We ran r²SCAN on wurtzite CdTe in P63mc and found that its mean atomic volume is 35.3 Å³ per atom. When CdTe (F-43m) is measured, the volume is 34.01 Å³/atom (diffraction).
We ran GGA-PBEsol on Ti4ZnRh in P4/nmm (-1.5% uniaxial strain along [110]) and found that its mean atomic volume is 15.2 Å³ per atom.